First-principles data

Formula	Symmetry	Case	Functional	Result	lab value
hafnium silicon telluride (HfSiTe)	P4/nmm	-	DFT (PBEsol)	density 8.833 g/cm³; mean distance to the nearest neighbour 2.744 Å; lattice constant a 3.642 Å; lattice constant c 9.473 Å; mean distance from the Te site to its 5 nearest neighbours 3.040 Å	density 8.47 g/cm³ (calculated from lattice parameters), a = 3.67, c = 9.73 Å (diffraction)
SnPbSr$_2$F$_8$	P4mm	in the unit cell of Ba$_2$PbSnF$_8$	HSE06@PBE	computed band gap 4.62 eV	-